Simulation summary

- (10-10)-oriented 2H-SiC surface, slab thickness 5.3 Å, H-passivated: r²SCAN computed smallest direct gap 3.975 eV [measured: bulk SiC (3C, F-43m): smallest direct gap 5.8 eV (X5v-X1c critical point transition, assigned with band calculation, reflectivity)]
- (100)-oriented Ga2AlAsSb2 surface (#44), 8.5 Å thick: LAK computed smallest direct gap 0.899 eV
- LiAlS2 (R3m), (11-20) surface, 9.5 Å film: HSE06@PBE computed smallest direct gap 3.404 eV
- BiInSe3 (P21/m), sheet, 2 layers: PBE0@PBE computed smallest direct gap 1.521 eV
- (0001)-oriented beta-Si3N4 surface (#176), 7.3 Å thick: PBEsol+D3(BJ) computed smallest direct gap 1.825 eV [measured: bulk Si3N4 (cubic spinel, Fd-3m): band gap 4.8 eV (powder, soft X-ray absorption and emission spectroscopy)]
- ordered InTe0.25Se0.25S0.5 (#8), 2D slab, 1 layer thick: HSE06@PBE computed smallest direct gap 2.126 eV
- (0001)-oriented SnO2 surface (#152), 12.8 Å thick: GGA-PBEsol computed smallest direct gap 1.429 eV [measured: bulk SnO2 (rutile, P42/mnm): band gap 3.5 eV]
- tetragonal HfO2: DFT-LDA computed smallest direct gap 4.639 eV [measured: HfO2 (phase not stated): smallest direct gap 5.9 eV]
- 3R-MoSe2, 2D slab, 1 layer thick: GGA-PBE computed smallest direct gap 1.362 eV [measured: bulk MoSe2 (P63/mmc): smallest direct gap 1.42 eV (bulk)]
- (010)-oriented ordered LiTa0.5Nb0.5O3 surface (#38), 13.1 Å thick: HSE06@PBE computed smallest direct gap 5.400 eV
- (010)-oriented Pb2SnSe2Te surface (#44), 9.3 Å thick: HSE06@PBE computed smallest direct gap 0.846 eV
- Pb3Se2Te (#71): HSE03 computed smallest direct gap 0.747 eV
- BiSbSTe2 (R3m), sheet, 2 layers: HSE06@PBE computed smallest direct gap 0.862 eV
- ordered Cd0.8Zn0.2S0.4Se0.6 (#44): optB88-vdW computed smallest direct gap 0.765 eV
- (11-20)-oriented PbSiC2 surface (#156), 5.1 Å thick: rSCAN computed smallest direct gap 0.545 eV
- ordered InSe0.5S0.5 (#12), 2D slab, 1 layer thick: PBE0@PBE computed smallest direct gap 3.282 eV
- Ca2Cl3Br (P-6m2), (11-20) surface, 9.4 Å film: revPBE+D3(BJ) computed smallest direct gap 4.265 eV
- ordered CdS0.5Se0.5 (#156): GLLB-SC computed smallest direct gap 1.769 eV
- GaAl2Sb2As (Imm2), (100) surface, 4.3 Å film: r2SCAN+D3(BJ) computed smallest direct gap 1.925 eV
- ordered In0.5Al0.5P0.5As0.5 (#6): GGA-PBE computed smallest direct gap 0.999 eV
- (0001)-oriented phenacite-type Ge3N4 surface, 7.8 Å thick: PBE0@PBE computed smallest direct gap 2.605 eV
- orthorhombic GeSe, 2D slab, 4-layer stack: DFT-LDA computed smallest direct gap 0.828 eV [measured: GeSe (Pnma): smallest direct gap 1.52 eV (nanostructure, 4 layers, diffuse reflectance)]
- ordered MoS1.5Se0.5 (#12): DFT-LDA computed smallest direct gap 1.449 eV
- wulfenite (PbMoO4) (I41/a), (001) surface, 12.0 Å film: GGA-PBEsol computed smallest direct gap 2.603 eV